Ba3 Ni1 O4 (space group R$\bar{3}$c), -1% uniaxial strain along [0001]
functional: DFT-PBEsol
maximum site-projected spin moment: 1.245 Bohr magnetons
total energy per atom referenced to zero strain: 0.579 meV/atom
uniaxial stress (tension positive): -0.898 GPa

Mn2C (space group I4/mcm), on the lattice of Mn2B
functional: DFT (LDA)
average DOS within approximately ±0.2 eV of the Fermi level: 1.271 states/eV per atom
spin polarisation of the electronic states near the Fermi level: 23.59 %
maximum site-projected spin moment: 0.429 Bohr magnetons

Ag1 In1 Sn2 Te4 (space group P2/m), +1.5% biaxial strain in the (100) plane
functional: rMS-RPBEl
computed E$_{gap}$: 0.00 eV

Sr2ZrTiO6 (space group Fm-3m)
functional: MACE-MPA-0 (machine-learned potential)
cell volume per atom: 13.5 Å³ per atom

2H-lead(II) iodide
functional: DFT (LDA)
remark: without LO-TO splitting
highest-frequency Γ mode without LO–TO splitting: 116 cm⁻¹
experimental value: PbI2 (layered hexagonal, P-3m1): highest zone-centre phonon = 94.1 cm⁻¹ (film, 300 K, Raman)

ordered HfS$_{0.2}$Se$_{1.8}$ (space group P3m1)
functional: rVV10
cell volume per atom: 25.5 Å³ per atom

B4 C1 Cl6 O1 (space group R3m), at 1 GPa
functional: PET-OMAD-S+D3(BJ) (machine-learned potential)
cell volume per atom: 18.9 Å³ per atom
experimental value: B4 C1 Cl6 O1 (R3m) at ambient pressure: volume = 22.69 Å³/atom (292 K, diffraction)

Pt4 Si4 Ti1 Zr2 (space group Immm), +2.4% uniaxial strain along [010]
functional: DFT-r2SCAN
cell volume per atom: 16.2 Å³ per atom

As2 B1 In3 P2 (space group Cmm2)
functional: DFT-PBEsol
computed smallest direct gap: 0.432 eV

Eu1 Ge1 Hg1 (space group Imm2)
functional: PBE+U
cell volume per atom: 25.8 Å³ per atom

In3 Pd2 Pt1 Zr3 (space group P$\bar{6}$2m)
functional: DFT (LDA)
remark: doubtful: it includes the strain energy of another functional's geometry
E$_{f}$: -0.70 eV/atom

Al2 Co4 Ta1 Ti1 (space group P4/mmm)
functional: DFT-PBEsol
average DOS within approximately ±0.2 eV of the Fermi level: 0.564 states/eV per atom
spin polarisation of the electronic states near the Fermi level: 44.95 %
maximum site-projected spin moment: 0.769 Bohr magnetons
orbital contribution to the magnetic moment of the most magnetic element: 0.029 Bohr magnetons

Ba1 F1 Sc1 Sn1 (space group P4/nmm)
functional: DFT-PBEsol
VRH shear modulus G: 20.58 GPa
VRH-averaged elastic modulus E: 52.72 GPa
C$_{11}$: 76.03 GPa
C$_{12}$: 27.97 GPa
C$_{13}$: 31.06 GPa

LaNd2SnO (space group P4/mmm), +2% biaxial strain in the (001) plane, other dimensions held
functional: HISS
computed E$_{gap}$: 0.00 eV

cobalt distannide (CoSn$_{2}$) (space group I4/mcm), -0.75% uniaxial strain along [001]
functional: DFT-r2SCAN
a: 6.325 angstrom
c-axis length: 5.391 angstrom
mass per unit volume: 9.127 g/cc
mean NN distance: 2.709 angstrom
minimum first-shell distance around Co: 2.696 angstrom
maximum first-shell Co–neighbour separation r$_{max}$: 2.715 angstrom
experimental value: unstrained CoSn2 (C16 (CuAl2 type), I4/mcm): a = 6.361, c = 5.452 Å (X-ray diffraction)

Al1 Cu2 Rh2 Ti3 (space group Pmm2)
functional: LAK
average DOS within approximately ±0.2 eV of the Fermi level: 0.811 states/eV per atom